1. Zr3CN [#161], under biaxial strain of +3% in the (0001) plane: LDA (VWN) DOS within ~0.2 eV of EF 0.781 states/eV per atom
2. ordered Ba0.5Sr0.5RuO3 [#225]: DFT-PBEsol magnetization M 0.30 Bohr magnetons per atom
3. Mg4TiSnO8 [#10]: DFT-HSE06 calculated VBM–CBM gap 4.48 eV
4. ordered BaZr0.5Ti0.5O3 [#99], under biaxial strain of -3% in the (110) plane: PET-OMAD-S (machine-learned potential) atomic volume 13.2 Å³/atom
5. CaFCl [P4/nmm], +1.5% biaxial strain in the (001) plane: optB88-vdW strain energy per atom 2.083 meV/atom, mean in-plane normal stress in the tension-positive convention 1.200 GPa
6. Ge2SbInTe5 [#156]: rVV10 theoretical density 6.062 g/cm³, average distance from each atom to its closest neighbor 3.010 angstrom, a 4.343 angstrom, c-axis length 17.10 angstrom, avg. NN distance at the In site (3 neighbors) 2.952 angstrom; vs measured: Ge2SbInTe5 (trigonal, P-3m1): density = 6.4356 g/cm³ (X-ray density from lattice parameters)
7. In3Se2S [#8], ε_biax = +3% in the (001) plane, all other strains zero: SevenNet-0+D3(BJ) (machine-learned potential) strain energy per atom 14.02 meV/atom, mean in-plane normal stress in the tension-positive convention 2.396 GPa
8. CdPbAsCl [#156], P = 4.5 GPa: rev-vdW-DF2 atomic volume 24.2 Å³/atom
9. W2MoS4Se2, sheet: DFT-PBEsol (remark: doubtful) ionization potential 5.87 eV
10. TiNi15Al4 [#123], under biaxial strain of +0.75% in the (110) plane: DFT-PBEsol strain energy per atom 1.428 meV/atom, mean in-plane normal stress in the tension-positive convention 2.864 GPa
11. manganese telluride (MnTe) [#36]: DFT-PBEsol calculated VBM–CBM gap 1.15 eV; vs measured: MnTe (NiAs type, P63/mmc): optical gap = 1.3 eV (approximate value)
12. Ni5Zn2Al3 [P4/mmm], +2% biaxial strain in the (100) plane: DFT (LDA) atomic volume 11.4 Å³/atom
13. LuAgNi6O8 [R-3]: DFT-r2SCAN maximum spin magnetic moment on a single atom 0.100 Bohr magnetons
14. Hg3Bi [#225]: DFT-PBE lowest zone-centre optic mode frequency (negative when imaginary) 40.68 1/cm
15. ordered Ta0.25Nb0.75N [#5], C2-ordered, unlike-pair fraction 44%: LDA (VWN) calculated VBM–CBM gap 0.00 eV
16. AlScO3 [#12]: DFT-PBEsol calculated direct gap Eg,dir 4.376 eV
17. MnFe2Ni3 [#51], [001] axis strained uniaxially by +0.75%: DFT-PBE DOS within ~0.4 eV of EF 1.028 states/eV per atom, spin polarization P close to the Fermi level -10.57 %, maximum spin magnetic moment on a single atom 2.652 Bohr magnetons, strain energy per atom 0.309 meV/atom, stress along the uniaxial loading direction (positive for tension) 1.340 GPa
18. Pb5C3Ge2 [#160]: PET-OMat-S (machine-learned potential) atomic volume 24.1 Å³/atom
19. SrPbF4 [R-3m], -1% biaxial strain in the (0001) plane: DFT-PBE electron band mass 0.61 mₑ
20. ScB2N3 [#38]: DFT (LDA) (remark: doubtful: it includes the strain energy of another functional's geometry) formation enthalpy -1.20 eV atom⁻¹
21. rutile-type zirconia: DFT-PBE theoretical density 5.218 g/cm³, average distance from each atom to its closest neighbor 2.115 angstrom, a 4.902 angstrom, c-axis length 3.264 angstrom, avg. NN distance at the Zr site (6 neighbors) 2.117 angstrom; vs measured: ZrO2 (phase not stated): density = 6.1 g/cm³ (ceramic, hot isostatically pressed)
22. Al3PAsSb [#8], under biaxial strain of +1.5% in the (001) plane: DFT-PBEsol (remark: doubtful) static εr 12.3
23. In2SbBr, sheet: RPBE electron band mass 0.41 mₑ
24. α-LiAlO2 [R-3m], +1% uniaxial strain along [0001]: DFT-PBEsol atomic volume 8.1 Å³/atom; vs measured: unstrained LiAlO2 (P41212): volume = 10.43 Å³/atom (345 K, diffraction)